magnesium beryllium selenide (MgBe₂Se₃) in Imm2 by HSE06 with spin-orbit coupling where it matters, at 300 K → HSE06 hole DOS mass 0.77 m_e
Al2 Ge2 Te5 in P3̄m1 by r2SCAN+D4 → atomic volume 30 Å³/atom
Ag15 Al8 B8 Rh1 Se32 in P4̄ by r2SCANh → total magnetic moment per atom 0.0 Bohr magnetons per atom
wurtzite ZnTe in P63mc, (11-20) surface by r²SCAN → valence band maximum below the vacuum level 5.4 eV [experiment: ZnTe (F-43m): ionisation energy = 5.79 eV]
Mg3 N6 Te2 in R3̄, (112̄6) facet by r2SCAN+rVV10 → valence band maximum below the vacuum level 4.1 eV
K2 Mg1 P2 S6 in P2₁/c by DD-r2SCANH → theoretical bandgap 5.2 eV
Ba1 Cd1 In1 Li1 Se4 in I4̄ by a fit to the RPA's screening (on r2SCAN's bands) → inverse screening length μ 1.17 Å⁻¹
Gd2 Se1 Te2 in R3̄m by r²SCAN → total magnetic moment per atom 0.0 Bohr magnetons per atom
TiW(PO4)3 in R3c by r2SCAN+U → surface V_O formation energy 3.27 eV
MnIrPd in P4/nmm by r²SCAN → total magnetic moment per atom 0.0 Bohr magnetons per atom
Hf2 N5 Sc1 Sr1 Y1 in R3m by r²SCAN → formation energy per atom -1.8 eV per atom
barium strontium oxide (BaSr₃O₄) in Pm3̄m by r2SCAN+rVV10 → total magnetic moment per atom 0.0 Bohr magnetons per atom
lanthanum nickel antimonide (LaNiSb₂) in P4/nmm by r²SCAN → total magnetic moment per atom 0.0 Bohr magnetons per atom
MgPd intermetallic in P4/mmm by r²SCAN → atomic volume 16 Å³/atom [experiment: MgPd (Pm-3m): volume = 15.19 Å³/atom (diffraction)]
CsBaCaH3S in P4/nmm by HSEsol → formation energy per atom -1.0 eV per atom
lutetium iridium boride (LuIr₄B₄) in P4₂/nmc, (001) facet by r²SCAN → non-dissociative CH₄ adsorption energy with the r2SCAN functional -0.33 eV
Ag2 Ba1 Ge1 S4 in P3₁21, (101̄4) facet by r2SCAN+rVV10 → surface energy σ 0.6 J m-2
Li4Au in I4/m by r2SCAN+rVV10 → modulus of rigidity (G) 12 GPa, E 32 GPa
calcium titanium oxide (Ca₂Ti₃O₈) in C2/m, (311̄) facet by r²SCAN → valence band maximum below the vacuum level 6.9 eV
Fe5Al3 in Cmmm by r²SCAN → formation energy per atom -0.2 eV per atom
Ni8Zn3Si13 in F-43m by r²SCAN → density 5.43 g/cm³, energy above the lowest-energy combination of other phases 10 meV atom⁻¹, E_coh per atom 4.62 eV per atom, total DOS at the Fermi energy 0.23 per eV per atom
Ra2CdO3 in C2/c by r2SCAN+rVV10 → total magnetic moment per atom 0.0 Bohr magnetons per atom
lanthanum thorium germanide (La₂Th₂Ge₃) in I2₁3 by r²SCAN (remark: with spin-orbit coupling) → energy above the lowest-energy combination of other phases 42 meV atom⁻¹
Co3PdTe4 in P-42m by r2SCAN+rVV10 → atomic volume 23 Å³/atom